First-principles data

compound & space group & functional & average volume per atom [A^3/atom] & lab value \\
\hline
orthorhombic F$_{7}$InMnZr & Cmcm, #63 & r2SCAN+U & 15.2 & - \\
orthorhombic FOSc & Pnma, #62 & r2SCAN meta-GGA & 11.1 & FOSc (P21/c): volume 11.46 Å³/atom (diffraction) \\
hexagonal Ga$_{2}$Pd$_{4}$ScZr & P$\bar{6}$m2, #187 & r2SCAN meta-GGA & 17.0 & - \\
hexagonal As$_{4}$Co$_{6}$Sr & P$\bar{6}$m2, #187 & r2SCAN meta-GGA & 13.9 & - \\
rhombohedral PSn$_{2}$Te & R$\bar{3}$m, #166 & r2SCAN+rVV10 & 25.8 & - \\
monoclinic Ag$_{2}$Pd$_{6}$Sn & C2/m, #12 & r2SCAN meta-GGA & 16.0 & - \\
cubic Cu$_{6}$InNaO$_{8}$ & Pm$\bar{3}$, #200 & r2SCAN meta-GGA & 10.4 & - \\
Cs3PO3F2 & Fmm2 & r2SCAN meta-GGA & 21.6 & - \\
triclinic CsGePuSe$_{4}$ & P$\bar{1}$, #2 & r2SCAN+rVV10 & 31.1 & - \\
tetragonal C$_{2}$Cr$_{2}$La & I4/mmm, #139 & r2SCAN meta-GGA & 13.2 & - \\
tetragonal In$_{2}$Ni$_{9}$Sn & P4/mmm, #123 & r2SCAN meta-GGA & 12.6 & - \\
La3Au3Zn8 & C2/m & r2SCAN meta-GGA & 19.7 & - \\
monoclinic ISiTe & C2/m, #12 & r2SCAN+rVV10 & 35.3 & - \\
alpha-AlHO$_{2}$ & - & r2SCAN meta-GGA & 7.4 & volume 7.38 Å³/atom (diffraction) \\
orthorhombic C$_{7}$H$_{4}$N$_{2}$O$_{2}$ & P2$_{1}$2$_{1}$2$_{1}$, #19 & r2SCAN+rVV10 & 10.5 & - \\
monoclinic CeNpSe$_{4}$Tl$_{2}$ & P2/m, #10 & r2SCAN+rVV10 & 30.5 & - \\